Calculated properties

## NaAlSe2 (space group I4/mcm, No. 140)
r²SCAN+rVV10 results
net magnetization: 0.00 Bohr magnetons per atom

## WReO6 (space group P6/mmm, No. 191)
r²SCAN results
calculated band gap E_g: 0.00 eV

## (C3AsN3F8)3(C3AsN3IF7) (space group P1, No. 1)
HSE06+D3 results
atomic volume: 14.3 Å3/atom

## BaIr2P2 (space group P3221)
r²SCAN results
atomic volume: 19.6 Å3/atom
measured: BaIr2P2 (I4/mmm): volume = 19.58 Å³/atom (diffraction)

## Ti6C5Sb (space group R3m, No. 160)
r²SCAN, with faces that a learned potential relaxed and DFT didn't results
nanoparticle formation energy ΔE_f at a size of 5 nm, using slab models relaxed only with a machine-learned interatomic potential: -0.726 eV/atom

## spinel Y2CdS4(100) surface (space group Fd-3m, No. 227)
r²SCAN results
surface energy: 0.67 J m⁻²

## Ti2O(120) surface (space group Pnnm, No. 58)
r²SCAN results
work function φ: 3.83 eV

## ordered Cd0.25Zn0.75O (space group Cmcm, No. 63)
HSE06 results
calculated band gap E_g: 1.99 eV
measured: Cd0.25Zn0.75O (alloy, P63mc): band gap = 2.46 eV (film, near-band-edge luminescence)

## YN (space group P63/mmc, No. 194)
r²SCANh results
net magnetization: 0.00 Bohr magnetons per atom

## La2BiInN2 (space group P63mc, No. 186)
HSE06 results
calculated direct band gap: 0.15 eV
volumetric mass density: 7.06 g/cm³

## CdSnF4 (space group C2/c, No. 15)
PBEsol results
atomic volume: 15.4 Å3/atom

## LiHf3NiPt2AlSn2 (space group Imm2, No. 44), neutral nickel-site vacancy (V_Ni), μ_Ni at the Ni-rich limit
PBEsol results
defect formation enthalpy ΔH_f: 3.04 eV

## CdZnSi2As4 (space group I-4, No. 82)
r²SCAN+rVV10 results
volumetric mass density: 4.94 g/cm³
energy relative to competing phases: 11 meV atom⁻¹
cohesion energy: 3.33 eV/atom

## full-Heusler Ru2TaGa
r²SCAN results
E_f: -0.66 eV/atom

## AuIn11Si12Se36 (space group C2)
HSE06+D3 results
net magnetization: 0.00 Bohr magnetons per atom

## Y7ThN8 (space group Fm-3m, No. 225)
r²SCAN results
calculated band gap E_g: 0.00 eV

## LiPr2Ni2(011) surface (space group Immm, No. 71)
RPBE results
remark: on (011), next to Li, Ni and Pr
RPBE activation energy for N2* dissociation: 0.67 eV

## Gd2O3 (space group P63mc, No. 186)
r²SCAN results
net magnetization: 0.00 Bohr magnetons per atom

## Mn2Co3IrSi2 (space group P-4m2, No. 115)
r²SCAN results
compression modulus: 238 GPa

## Al2V4O13 (space group C2/m)
r²SCAN results
volumetric mass density: 3.61 g/cm³
energy relative to competing phases: 20 meV atom⁻¹
cohesion energy: 6.00 eV/atom

## V5Mn4Fe2 (space group R-3m, No. 166)
r²SCAN results
mean E_vac for a set of vacancies: 2.56 eV

## BaSrV4N8 (space group P-31m, No. 162)
r²SCAN results
atomic volume: 14.8 Å3/atom

## Sr2TaN3(100) surface (space group Cmc21, No. 36), slab: large
RPBE results
H adsorption energy (RPBE): -0.33 eV

## Ir3In3Ge4 (space group Im-3m, No. 229)
r²SCAN results
atomic volume: 18.4 Å3/atom

## CaLu2O4(001) surface (space group Pnma, No. 62)
r²SCAN results
ionisation energy: 5.60 eV

## Na2Sn2(SO4)3 (space group I213, No. 199)
PBEsol results
volumetric mass density: 3.51 g/cm³
energy relative to competing phases: 13 meV atom⁻¹

## In2Se2S (space group I41md, No. 109)
HSE06 results
calculated direct band gap: 2.35 eV

## KNi2O4 (space group R-3m)
r²SCAN+U results
atomic volume: 12.5 Å3/atom

## Pd16BeBi7 (space group P-1, No. 2)
PBEsol results
compression modulus: 127 GPa

## Li6Hg3Al4SiS14 (space group P3, No. 143)
r²SCAN results
net magnetization: 0.00 Bohr magnetons per atom

## LaNb7O19 (space group P-6c2, No. 188)
r²SCAN results
E_f: -3.01 eV/atom

## Sc5SeS4 (space group R-3m)
r²SCAN results
atomic volume: 18.2 Å3/atom